Calculated properties

## zinc-blende magnesium sulphide, geometry optimized with r2SCAN
G0W0@r²SCAN results
theoretical bandgap: 5.58 eV

## thallous oxide [No. 166]
r²SCAN0 results
formation energy: -0.60 eV atom⁻¹
experimental value: formation enthalpy -178.7 kJ/mol (298 K)

## S1 Se1 Zr1 [No. 156]
B3LYP results
remark: it relaxed far from the starting structure
theoretical minimum direct band gap: 2.44 eV

## brucite (magnesium dihydroxide)
PET-OMATPES (a learned potential that was trained on r²SCAN), at its own relaxed structure and not DFT's results
mean atomic volume: 7.9 Å³/atom
experimental value: volume 8.15 Å³/atom (diffraction)

## sodium trihydrogen selenite [No. 14]
HSEsol results
lattice parameter a: 5.755 Å
unit-cell parameter b: 4.798 Å
lattice constant c: 11.516 Å
β angle: 118.05 deg

## orthorhombic barium orthosilicate
vdW-DF3-opt2 results
formation energy: -3.21 eV atom⁻¹
experimental value: formation enthalpy -549.03 kcal/mol, or -3.4012 eV/atom (298 K)

## Ag3PO4 [P-43n]
SCAN results
lattice parameter a: 6.001 Å
experimental value: a = 6.01 Å (H2_1, diffraction)

## Cr2GeC MAX phase [P63/mmc]
revPBE results
remark: in its own antiferromagnetic order
magnetization M: 0.00 μB per atom

## titanium aluminum carbide 312 MAX phase
vdW-DF3-opt2 results
remark: without LO-TO splitting
highest phonon wavenumber at q = 0 (without LO–TO splitting): 665 cm^-1
experimental value: highest zone-centre phonon 663.2 cm⁻¹ (Raman scattering)

## Na2 S6 Sn2 Zn1 [No. 43]
revPBE+D3 results
mean atomic volume: 24.3 Å³/atom
experimental value: volume 25.28 Å³/atom (293 K, diffraction)

## BaV2O5(SeO3) [Pnma]
rev-vdW-DF2 results
formation energy: -2.28 eV atom⁻¹

## manganese bismuth telluride [No. 166]
HSEsol results
lattice parameter a: 4.293 Å
lattice constant c: 40.991 Å
experimental value: a = 4.334, c = 40.91 Å (diffraction)